{"formula": "MoSSe", "sg": "Cm, no. 8", "case": "+2.25% biaxial strain in the (100) plane, other dimensions held", "xc": "GW (G0W0@r²SCAN)", "calculated band gap [eV]": 1.08, "observed": "MoSSe (Janus 1H monolayer, P3m1): optical gap = 1.75 eV (monolayer, 77 K, photoluminescence)"}
{"formula": "Ga₂Se₂Te", "sg": "I4₁md, no. 109", "case": "-1% uniaxial strain along [001]", "xc": "PET-OMat-S (machine-learned potential)", "volume [Å³ per atom]": 30.1, "observed": "unstrained Ga2Se2Te (I41md): volume = 28.26 Å³/atom (diffraction)"}